CdBi2PbO6 in R3 | SevenNet-l3i5 (machine-learned potential) | C44: 26.20 GPa | Poisson's ratio (Voigt–Reuss–Hill average): 0.367 | longitudinal sound speed in the polycrystalline material: 3.625 km/s | S-wave velocity of the polycrystalline material: 1.660 km/s | ΘD (elastic): 221.7 K
alpha-AgGaO2 in R-3m, -2% uniaxial strain along [0001] | r²SCAN+D4 | mean atomic volume: 11.8 Å³ per atom; vs lab value: unstrained AgGaO2 (Pna21): volume = 13.59 Å³/atom (293 K, diffraction)
tetragonal As4B4InP in I-4 | DFT (PBEsol) | mean atomic volume: 15.3 Å³ per atom
Ag2HgSnS3Se in Cm, -2% uniaxial strain along [010] | PBE0-1/3 | calculated band gap: 2.01 eV
cubic HOY in F-43m | r²SCAN+D3(BJ) | mean atomic volume: 12.1 Å³ per atom
rhombohedral GaSiTa2 in R3m | r2SCAN meta-GGA | ΔHf: 0.01 eV/atom
rhombohedral CdSbTeTl in R3m | r2SCAN meta-GGA | density: 6.433 g cm⁻³ | mean nearest-neighbor separation: 2.846 Å | unit cell dimension a: 4.694 Å | lattice parameter c: 22.98 Å | mean bond length between the Tl site and its 4 nearest neighbours: 2.886 Å
tetragonal AsB2P in P-4m2 | SOGGA11 | lowest ω_opt(Γ) (< 0 if imaginary): 232.9 cm^-1
tetragonal Al2CuNiPt2Ti2 in P-4m2 | SevenNet-l3i5 (machine-learned potential) (remark: doubtful: it relaxed to a cell whose proportions differ from the given one's by over 8%; without LO-TO splitting) | highest-frequency Γ mode without LO–TO splitting: 326 cm^-1
orthorhombic B4MnW in Immm | r2SCAN meta-GGA (remark: doubtful) | lowest ω_opt(Γ) (< 0 if imaginary): 128.9 cm^-1
Sr3Ca3Pt3Ag2Au in C2, +1.2% biaxial strain in the (100) plane | r2SCAN meta-GGA (remark: without LO-TO splitting) | highest-frequency Γ mode without LO–TO splitting: 178 cm^-1
rhombohedral F6HgPd in R-3 | LDA+U (remark: without LO-TO splitting) | highest-frequency Γ mode without LO–TO splitting: 612 cm^-1
HfO2 in P42/nmc | DFT-LDA | low-frequency dielectric constant: 46.4; vs lab value: HfO2 (phase not stated): static permittivity = 25 (gate dielectric)
orthorhombic Br5CsMgRb2 in Immm, -1.5% equibiaxial strain in (100) | r2SCAN meta-GGA | distance from Cs to its farthest first-shell neighbor: 3.911 Å | (100) out-of-plane strain: 0.854 %
orthorhombic IrSiY2 in Amm2, under uniaxial strain of -2% in the [001] direction | HSE06 hybrid DFT (remark: without LO-TO splitting) | highest-frequency Γ mode without LO–TO splitting: 338 cm^-1
monoclinic Br4HfI2Rb2 in C2/m, under uniaxial strain of -2.4% in the [010] direction | r2SCAN meta-GGA | strain energy per atom: 1.290 meV per atom | applied uniaxial stress (σ > 0 for tension): -0.477 GPa